Computed values

Task: estimate the PET-OMat-S (machine-learned potential) result for Mn<sub>3</sub>O<sub>4</sub> [Fdd2, orthorhombic] (-0.8% uniaxial strain along [001]) (remark: doubtful).
Answer: elastic strain energy 0.208 meV per atom and σ (uniaxial, tension positive) -0.592 GPa

Task: estimate the GGA-PBEsol result for Sn3PtS7Se [R3m] (-0.5% uniaxial strain along [0001]) (remark: doubtful).
Answer: static ε<sub>r</sub> 13.8

Task: estimate the MACE-MPA-0 (machine-learned potential) result for MnTe [Cmcm, orthorhombic] (+1.2% uniaxial strain along [010]) (remark: doubtful: it relaxed to a cell whose proportions differ from the given one's by over 8%).
Answer: average volume per atom 24.0 A^3/atom
Experimentally, unstrained MnTe (P63/mmc) has a volume of 24.89 Å³/atom (diffraction).

Task: estimate the GGA-PBEsol result for In2PO5 [P-1] (-1% biaxial strain in the (001) plane).
Answer: average volume per atom 12.4 A^3/atom
Measurements on unstrained In2PO5 (P-1) find a volume of 12.28 Å³/atom (diffraction).

Task: estimate the GFN1-xTB (tight binding) result for ordered ZrS<sub>0.5</sub>Se<sub>1.5</sub> [P3m1, trigonal] (remark: doubtful: it relaxed to a cell whose proportions differ from the given one's by over 8%; without LO-TO splitting).
Answer: highest optical phonon frequency at Γ 289 cm⁻¹

Task: estimate the MACE-MPA-0 (machine-learned potential) result for C<sub>3</sub>GePb<sub>4</sub> [P-43m, cubic].
Answer: average volume per atom 22.1 A^3/atom

Q: What does GGA-PBE give for ordered W<sub>0.5</sub>Mo<sub>0.5</sub>Co<sub>3</sub> [P-6m2, hexagonal] (-1% uniaxial strain along [0001])?
A: The net magnetic moment μ is 0.23 μB/atom.

Task: estimate the HSE03 result for Ca<sub>2</sub>O<sub>6</sub>SbTa [I4/m, tetragonal].
Answer: computed minimum direct energy gap 2.440 eV